Computed values

Formula & Space group & Functional & Remark & Result & observed \\
\hline
Ca(OH)Br & P63mc & DFT-HSE06 & - & calculated direct band gap 5.78 eV; calculated fundamental gap including spin–orbit effects 5.60 eV; calculated smallest same-k valence-to-conduction gap with SOC 5.60 eV & - \\
Ta₃Ga intermetallic & I4̄, No. 82 & DFT-r2SCAN & - & reflectance at 450 nm 50 %; reflectance at 550 nm 53 %; reflectance at 633 nm 55 %; reflectance at 650 nm 55 % & - \\
iron germanide Fe₅Ge & P3̄m1, No. 164 & DFT-r2SCAN & - & color coordinate L* 77; a* value 4; CIELAB b* (+ yellow, − blue) 5; chroma (C*_ab) 6 & - \\
La₆CSe₃S₂ & C2/m, No. 12 & r2SCAN+rVV10 & - & color coordinate L* 46; a* value 6; CIELAB b* (+ yellow, − blue) -5; chroma (C*_ab) 8 & - \\
Cu₂O(AsO₄) & Pnnm, No. 58 & DFT-r2SCAN & - & mass density 4.59 g cm⁻³ & - \\
sodium copper fluoride NaCuF₃ & P2₁/c, No. 14 & DFT-r2SCAN & elastically unstable & elastic constant C44 30.7 GPa; elastic constant C55 24.7 GPa; elastic constant C66 -20.6 GPa; elastic constant C15 -9.8 GPa; elastic constant C25 -1.3 GPa; elastic constant C35 -2.1 GPa & - \\
C₆H₁₀CdCl₄N₂ & P2₁/c, No. 14 & r2SCAN+rVV10 & - & average N Bader charge -1.18 e; average H Bader charge 0.34 e; average Cd Bader charge 1.22 e; average C Bader charge 0.10 e; average Cl Bader charge -0.70 e & - \\
double perovskite Ba₂YTaO₆ & Fm3̄m, No. 225 & DFT-HSE06 & - & calculated direct band gap 4.98 eV; calculated fundamental gap including spin–orbit effects 4.92 eV; calculated smallest same-k valence-to-conduction gap with SOC 4.92 eV & band gap 4.6 eV (powder, diffuse reflectance) \\
FrH & Pm-3m & r2SCAN+rVV10 shifted to the HSE06 gap & - & static refractive index n(0) 1.90; ion-clamped dielectric constant 3.62; n(589 nm) 1.98; Abbe number (ν_d) 14; photon energy at which the direct absorption coefficient reaches 1 μm⁻¹ 3.27 eV; calculated E_onset − E_g 0.01 eV & - \\
CrNi₆Au intermetallic & P4/mmm, No. 123 & DFT-r2SCAN & - & g(E_F) 0.92 per eV per atom & - \\
ScMg2Zn3 & P4/mmm & DFT-r2SCAN & - & magnitude of e²qQ/h at the Mg site 0.553 MHz; maximum magnesium nuclear quadrupole resonance (NQR) frequency 0.166 MHz & - \\
Fe₂Co₅ intermetallic & P1̄, No. 2 & DFT-r2SCAN & - & nearest-neighbour Co–Co distance 2.43 Å; minimum iron–cobalt bond distance d_min 2.43 Å & - \\
NaNi₃(CO₃)₄ & R32, No. 155 & DFT-HSE06 & - & maximum absolute site-projected moment within Ni spheres 1.64 μ_B & - \\
GaAl₈ intermetallic & I4/mmm, No. 139 & DFT-r2SCAN & - & Ga 4s electron count per atom (filled states) 1.2; Ga 4s-band center vs. E_F (occupied states) -5.81 eV; Ga 4p electron count per atom (filled states) 2.1; Ga 4p-band center vs. E_F (occupied states) -4.46 eV; Al 3p electron count per atom (filled states) 2.0; Al 3p-band center vs. E_F (occupied states) -4.60 eV & - \\
Ba₂(C₂HO₄)₂(C₂O₄)·2H₂O & P2₁/c, No. 14 & r2SCAN with spin–orbit coupling & - & spin-orbit-induced spin splitting in the valence band 0.00 meV; valence-band linear Rashba/Dresselhaus spin-splitting coefficient 0.00 eV Å; spin splitting of the conduction band 0.00 meV; linear spin-splitting coefficient of the conduction band 0.00 eV Å & - \\
RbKGeBr₄ & I4mm, No. 107 & r2SCAN+rVV10 & - & volume 34.9 Å3/atom & - \\